First-principles data

| formula | symmetry | system | lab value | theory | conduction-band effective mass [m0] |
|---|---|---|---|---|---|
| HfZrSiGeO8 | I-4 | - | - | DFT (PBE) | 1.61 |
| Cu2InAlO4 | C2/m | - | - | DFT (PBEsol) | 0.53 |
| LiAgTaNbO6 | C2 | - | - | DFT (PBE) | 1.20 |
| In2TeSe | R3m | atomically thin sheet, 1 layer | - | r2SCAN+D3(BJ) | 0.19 |
| tetragonal STO | - | - | electron mass 1.5 m_e (single crystal, quantum oscillations) | DFT-LDA | 0.58 |
| MgCdCaO3 | C2/m | - | - | PBEsol+D3(BJ) | 0.32 |
| Sc2GaAlN4 | Cm | - | - | DFT (PBE) | 0.41 |
| La2YScO6 | Pm | - | - | DFT (PBE) | 0.66 |